We ran PET-MAD-S 1.6 (machine-learned potential) on TiTa2Nb3N6 (Cm) and found that its shear modulus (Hill average) is 119.5 GPa and its Young's modulus (Hill average) is 311.2 GPa.
We ran GFN1-xTB (tight binding) on wurtzite indium phosphide and found that its shear modulus (Hill average) is 25.49 GPa, its Young's modulus (Hill average) is 67.94 GPa, its elastic constant C11 is 103.3 GPa, its elastic constant C12 is 51.99 GPa, its elastic constant C13 is 43.19 GPa and its elastic constant C33 is 126.6 GPa. As measured, InP (F-43m) has a shear modulus of 33 GPa and a Young's modulus of 86 GPa.
We ran SevenNet-l3i5+D3(BJ) (machine-learned potential) on ordered Cs$_{0.5}$Rb$_{0.5}$F (P4/mmm) and found that its shear modulus (Hill average) is 9.16 GPa, its Young's modulus (Hill average) is 24.85 GPa, its elastic constant C11 is 42.17 GPa, its elastic constant C12 is 36.49 GPa, its elastic constant C13 is 7.20 GPa and its elastic constant C33 is 73.75 GPa.
We ran SevenNet-0 (machine-learned potential) on VNiGeSi (Pm) and found that its shear modulus (Hill average) is 46.80 GPa, its Young's modulus (Hill average) is 128.0 GPa, its Poisson's ratio (Hill average) is 0.367, its longitudinal speed of sound in a polycrystal is 5.954 km/s, its transverse speed of sound in a polycrystal is 2.730 km/s and its elastic Debye temperature is 380.9 K.
We ran PET-MAD-S 1.6 (machine-learned potential) on ordered Sc$_{0.5}$Ga$_{0.5}$N (P3m1) and found that its shear modulus (Hill average) is 61.44 GPa, its Young's modulus (Hill average) is 162.7 GPa, its elastic constant C11 is 251.8 GPa, its elastic constant C12 is 111.3 GPa, its elastic constant C13 is 115.6 GPa and its elastic constant C33 is 204.1 GPa.
We ran EAM (force field) on L12 PdAu3 (Pm-3m) and found that its shear modulus (Hill average) is 33.56 GPa, its Young's modulus (Hill average) is 94.60 GPa, its elastic constant C11 is 198.1 GPa, its elastic constant C12 is 161.4 GPa, its elastic constant C44 is 50.34 GPa and its Poisson's ratio (Hill average) is 0.409.
When ZnTe (F-43m) is calculated with DFT (LDA), the shear modulus (Hill average) is 26.34 GPa, the Young's modulus (Hill average) is 68.24 GPa, the elastic constant C11 is 78.27 GPa, the elastic constant C12 is 44.27 GPa and the elastic constant C44 is 35.33 GPa. As measured, it has a shear modulus of 23 GPa (polycrystal, 298 K), a Young's modulus of 60 GPa (polycrystal, 298 K), a C11 of 72.2 GPa (cubic), a C12 of 40.7 GPa (cubic) and a C44 of 31.2 GPa (300 K).
When zinc-blende cadmium oxide is calculated with MACE-MPA-0 (machine-learned potential), the shear modulus (Hill average) is 17.81 GPa, the Young's modulus (Hill average) is 50.09 GPa, the elastic constant C11 is 99.99 GPa, the elastic constant C12 is 83.81 GPa, the elastic constant C44 is 29.97 GPa and the Poisson's ratio (Hill average) is 0.406.
We ran PET-MAD-S 1.6 (machine-learned potential) on GeSi$_5$C$_5$Sn (Pm) and found that its shear modulus (Hill average) is 121.7 GPa and its Young's modulus (Hill average) is 295.0 GPa.
When Tl2TiF6 (P-3m1) is calculated with DFT-PBE, the shear modulus (Hill average) is 4.97 GPa, the Young's modulus (Hill average) is 13.90 GPa, the elastic constant C11 is 38.92 GPa, the elastic constant C12 is 23.30 GPa and the elastic constant C13 is 14.42 GPa.
When ordered Nb$_{1.5}$Ta$_{1.5}$Al (Pmm2) is calculated with PET-MAD-S 1.6 (machine-learned potential), the shear modulus (Hill average) is 59.79 GPa, the Young's modulus (Hill average) is 158.2 GPa, the Poisson's ratio (Hill average) is 0.323, the longitudinal speed of sound in a polycrystal is 4.689 km/s, the transverse speed of sound in a polycrystal is 2.397 km/s and the elastic Debye temperature is 308.1 K.
When ordered Sn$_{1.5}$Ge$_{0.5}$C (P6$_3$mc) is calculated with PET-OMat-S (machine-learned potential), the shear modulus (Hill average) is 34.79 GPa, the Young's modulus (Hill average) is 90.26 GPa, the elastic constant C11 is 112.1 GPa, the elastic constant C12 is 39.99 GPa, the elastic constant C13 is 59.77 GPa and the elastic constant C33 is 133.4 GPa.
When Cu2GaAlO4 (P2/m) is calculated with SevenNet-l3i5+D3(BJ) (machine-learned potential), the shear modulus (Hill average) is 62.60 GPa, the Young's modulus (Hill average) is 166.6 GPa, the Poisson's ratio (Hill average) is 0.331, the longitudinal speed of sound in a polycrystal is 6.590 km/s, the transverse speed of sound in a polycrystal is 3.315 km/s and the elastic Debye temperature is 505.6 K.
We ran MACE-MPA-0 (machine-learned potential) on TaTiSi2 (R-3m) and found that its shear modulus (Hill average) is 75.63 GPa, its Young's modulus (Hill average) is 188.8 GPa, its elastic constant C11 is 219.0 GPa, its elastic constant C12 is 48.93 GPa, its elastic constant C13 is 101.0 GPa and its elastic constant C33 is 185.7 GPa.
We ran DFT-PBE on Ba2ZrSnO6 (P4/mmm) and found that its shear modulus (Hill average) is 89.80 GPa, its Young's modulus (Hill average) is 222.7 GPa, its Poisson's ratio (Hill average) is 0.240, its longitudinal speed of sound in a polycrystal is 6.355 km/s and its transverse speed of sound in a polycrystal is 3.717 km/s.
We ran PET-OMAD-S (machine-learned potential) on tungsten trioxide (WO$_3$) (Pm$\bar{3}$m) and found that its shear modulus (Hill average) is 125.0 GPa, its Young's modulus (Hill average) is 318.3 GPa, its energy relative to the P-421m structure is 20.58 meV/atom, its Poisson's ratio (Hill average) is 0.273, its longitudinal speed of sound in a polycrystal is 7.575 km/s and its transverse speed of sound in a polycrystal is 4.231 km/s.
When CoPdCu (P$\bar{3}$m1) is calculated with EAM (force field), the shear modulus (Hill average) is 47.37 GPa, the Young's modulus (Hill average) is 128.9 GPa, the elastic constant C11 is 238.2 GPa, the elastic constant C12 is 121.9 GPa, the elastic constant C13 is 103.5 GPa and the elastic constant C33 is 252.8 GPa.
When KLaHf$_2$S$_6$ (P4/mmm) is calculated with revPBE (remark: doubtful: the cell is unstable against strain in DFT), the shear modulus (Hill average) is 32.91 GPa, the Young's modulus (Hill average) is 85.70 GPa, the elastic constant C11 is 137.0 GPa, the elastic constant C12 is 31.46 GPa, the elastic constant C13 is 38.97 GPa and the elastic constant C33 is 158.6 GPa.
When B20 nickel monosilicide is calculated with PET-OMat-S (machine-learned potential), the shear modulus (Hill average) is 39.69 GPa, the Young's modulus (Hill average) is 110.9 GPa, the elastic constant C11 is 217.9 GPa, the elastic constant C12 is 160.3 GPa, the elastic constant C44 is 49.20 GPa and the Poisson's ratio (Hill average) is 0.397. Measurements on NiSi (Pnma) find a Young's modulus of 132 GPa (average for polycrystalline thin film).
When magnesium germanium nitride (MgGeN$_2$) (P3m1) is calculated with DFT-PBEsol, the shear modulus (Hill average) is 71.72 GPa, the Young's modulus (Hill average) is 183.6 GPa, the elastic constant C11 is 251.1 GPa, the elastic constant C12 is 98.17 GPa and the elastic constant C13 is 68.22 GPa.
We ran MACE-MPA-0 (machine-learned potential) on CsCl-type TiCo and found that its shear modulus (Hill average) is 41.60 GPa, its Young's modulus (Hill average) is 115.0 GPa, its elastic constant C11 is 199.3 GPa, its elastic constant C12 is 144.3 GPa, its elastic constant C44 is 54.88 GPa and its Poisson's ratio (Hill average) is 0.382. In the lab, it shows a shear modulus of 54 GPa, a Young's modulus of 143 GPa, a C11 of 203 GPa (rectangular parallelepiped resonance), a C12 of 129 GPa (rectangular parallelepiped resonance) and a C44 of 68 GPa (rectangular parallelepiped resonance).
When rock-salt TiN (Fm-3m) is calculated with GFN1-xTB (tight binding), the shear modulus (Hill average) is 103.6 GPa, the Young's modulus (Hill average) is 271.3 GPa, the elastic constant C11 is 377.0 GPa, the elastic constant C12 is 167.8 GPa, the elastic constant C44 is 102.9 GPa and the Poisson's ratio (Hill average) is 0.310. In the lab, it shows a shear modulus of 176.2 GPa, a Young's modulus of 440 GPa, a C11 of 631 GPa (cubic), a C12 of 165 GPa (cubic), a C44 of 163 GPa (cubic) and a Poisson's ratio of 0.222 (ceramic, hot isostatically pressed at 180 MPa, about 99.3% dense, vibrating discs).
When ordered Sn$_{0.1}$Ge$_{0.1}$Si$_{0.8}$ (R3m) is calculated with PET-OMAD-S (machine-learned potential), the shear modulus (Hill average) is 41.21 GPa, the Young's modulus (Hill average) is 105.1 GPa, the elastic constant C11 is 140.0 GPa, the elastic constant C12 is 50.02 GPa, the elastic constant C13 is 42.31 GPa and the elastic constant C33 is 152.6 GPa.
We ran PET-MAD-S 1.6 (machine-learned potential) on In$_2$Ga$_2$N$_3$F$_3$ (R3) and found that its shear modulus (Hill average) is 46.49 GPa, its Young's modulus (Hill average) is 119.8 GPa, its elastic constant C11 is 265.0 GPa, its elastic constant C12 is 112.0 GPa, its elastic constant C13 is 26.69 GPa and its elastic constant C33 is 108.4 GPa.